We ran DFT-PBEsol on hexagonal Pd6Ge2Si (space group P-6) (remark: without LO-TO splitting) and found that its highest phonon wavenumber at q = 0 (without LO–TO splitting) is 326 cm-1. When rhombohedral In3Ga2Al2As7 (space group R3m) is calculated with PET-OMat-S+D3(BJ) (machine-learned potential), the lowest Γ-point phonon frequency excluding acoustic modes (imaginary reported as negative) is 26.22 cm-1, the average lattice thermal conductivity at 300 K is 12.36 W/(m·K), the basal-plane (⊥ c) lattice thermal conductivity at T = 300 K is 14.19 W/(m·K), the κph ∥ c at 300 K is 8.709 W/(m·K) and the average lattice thermal conductivity of the isotopically pure crystal at 300 K is 12.40 W/(m·K). We ran PET-OMat-S (machine-learned potential) on trigonal ordered In0.25Ga0.75P (space group P3m1) ((10-10) in-plane biaxial strain of -3.6%) and found that its strain energy is 28.16 meV atom⁻¹ and its mean biaxial stress (tension positive) is -5.839 GPa. We ran DFT-PBEsol on trigonal WRuN2 (space group P3m1) and found that its lowest Γ-point phonon frequency excluding acoustic modes (imaginary reported as negative) is 85.78 cm-1. When BaPtSn2Si (space group I4mm) is calculated with SevenNet-0 (machine-learned potential), the Debye temperature ΘD from the average sound velocity is 168.0 K. We ran DFT-r2SCAN on tetragonal ordered In0.75Al0.25P (space group I-42m) ((100) in-plane biaxial strain of -2.4%, no out-of-plane cell relaxation) and found that its calculated Eg (direct) is 1.915 eV. Experiment gives In0.75Al0.25P (alloy, P63mc) a band gap of 2.05 eV (nanostructure, 300 K, cathodoluminescence). We ran DFT-PBEsol on monoclinic AlAu (space group Cm) and found that its volume per atom is 16 Å³ per atom. We ran DFT-r2SCAN on hexagonal ordered TiPdIn0.5Ga0.5 (space group P-6m2) and found that its density of electronic states g(E) within roughly 0.2 eV on either side of the Fermi level is 0.666 states/eV per atom, its intraband plasma frequency ωp (isotropic average) is 4.710 eV, its ħω_p,ab is 2.999 eV, its Drude plasma frequency for light polarized along c is 6.970 eV, its ρ × λ (directional average) is 10.64 10⁻¹⁶ Ω m² and its bulk resistivity × MFP, basal plane is 23.29 10⁻¹⁶ Ω m². When orthorhombic ordered K2Si0.5Ge0.5Sb2 (space group I222) (at the lattice parameters of K4SiGeAs4) is calculated with SCAN+rVV10, the calculated band gap is 0.2 eV. We ran DFT-PBEsol on η-AuSn4 (space group Ccce) (uniaxial strain ∥ [001]: +1.6%) and found that its density of electronic states g(E) within roughly 0.2 eV on either side of the Fermi level is 0.451 states/eV per atom, its strain energy is 1.133 meV atom⁻¹ and its longitudinal stress in uniaxial tension (+) or compression (−) is 0.963 GPa. When rhombohedral CsAg2RhF6 (space group R-3) is calculated with DFT-r2SCAN, the εs is 6. We ran vdW-DF3-opt2 on tetragonal Ca2Au2SeTeF2 (space group P4mm) (remark: doubtful: the gap is so narrow that the bands may be inverted) and found that its electron band mass is 0.17 m0.